Computed values

Within hybrid DFT (HSE06), half-Heusler TiIrAs (space group F-43m) (at 8 GPa) is found to have a calculated smallest direct gap of 1.988 eV.
Within HISS+SOC, C₃GeSi₅Sn₃ (space group #8) ((001) in-plane biaxial strain of -1.5%) is found to have a calculated smallest direct gap of 0.722 eV, an energy relative to the unstrained cell of 7.386 meV/atom and a mean in-plane stress, positive in tension of -4.555 GPa.
Sc3AlN4 (space group C2/m) (-0.75% biaxial strain in the (001) plane) was studied in LAK, where its calculated smallest direct gap equals 1.999 eV.
GaSe₂Y (space group #6) (at the lattice parameters of LaGaSe₂) was studied in rev-vdW-DF2+U, where its calculated smallest direct gap equals 0.844 eV.
Within r2SCAN+rVV10, As₂PbS₄ (space group #166) is found to have a calculated smallest direct gap of 1.098 eV.
CaI₄Sr (space group #10) (biaxially strained by +2% in the (100) plane, cell otherwise fixed) was studied in TASK, where its calculated smallest direct gap equals 5.464 eV.
AlSiTe (space group #166) was studied in DD-PBE0, where its calculated smallest direct gap equals 1.889 eV.
Within hybrid DFT (HSE06), CdLiPTe₄ (space group #82) (-2.4% axial strain in the [110] direction) is found to have a calculated smallest direct gap of 1.831 eV, an energy relative to the unstrained cell of 1.012 meV/atom and a uniaxial stress, positive in tension of -0.397 GPa.
O₄SbSc (space group #88) was studied in hybrid DFT (HSE06), where its calculated smallest direct gap equals 4.540 eV.
KRb₃S₂ (space group #115) was studied in DFT (PBEsol), where its calculated smallest direct gap equals 2.060 eV.
Within M08-HX, Cl₄La₄SSe₃ (space group #6) ((001) in-plane biaxial strain of +2.4%) is found to have a calculated smallest direct gap of 4.364 eV.
In the lab, LuVO4 (I41/amd) shows a band gap of 3.8 eV (single crystal). scheelite lutetium orthovanadate was studied in r2SCAN-L, where its calculated smallest direct gap equals 2.584 eV.
BeSe₂Zn (space group #166) was studied in hybrid DFT (HSE06) (remark: doubtful), where its calculated smallest direct gap equals 0.594 eV.
As₆Ga₅In (space group #157) (+1.5% axial strain in the [112̄0] direction) was studied in DFT (r2SCAN), where its calculated smallest direct gap equals 0.572 eV.
BiCsF₄Fr₂H₂ (space group #139) was studied in hybrid DFT (HSE06), where its calculated smallest direct gap equals 3.219 eV and its hole mass (harmonic mean over directions) equals 0.711 m_e.
In experiments on MgGa2Se4 (I-4), the band gap is 2.96 eV (defect chalcopyrite-like, tetragonal, powder, 300 K, UV-Vis-NIR diffuse reflectance). MgGa2Se4 (space group I-4) was studied in DD-r2SCANH, where its calculated smallest direct gap equals 3.408 eV.
Within DFT (r2SCAN), NaMgAsO4 (space group I-4) is found to have a calculated smallest direct gap of 4.805 eV.
When SnO (P4/nmm) is measured, the smallest direct gap is 2.27 eV. Within GLLB-SC, SnO (space group Pmn21) is found to have a calculated smallest direct gap of 3.130 eV.
aluminum tantalate (AlTaO₄) (space group #109) was studied in hybrid DFT (HSE06), where its calculated smallest direct gap equals 4.308 eV.
Ba₄CaSe₅ (space group #166) (strained +3.38% in shear between [0001] and [11̄00]) was studied in hybrid DFT (HSE06), where its calculated smallest direct gap equals 2.994 eV.
Br₂ISc (space group #63) was studied in hybrid DFT (HSE06), where its calculated smallest direct gap equals 2.499 eV.
GaIn₂N₆Sc₃ (space group #156) was studied in hybrid DFT (HSE06), where its calculated smallest direct gap equals 2.290 eV.
Within hybrid DFT (HSE06), Sn2GeSi (space group C2) (+2.4% uniaxial strain along [100], other dimensions held) (remark: doubtful) is found to have a calculated smallest direct gap of 0.380 eV.
Within CAM-B3LYP, BGa₂InPSb₃ (space group #8) is found to have a calculated smallest direct gap of 2.045 eV.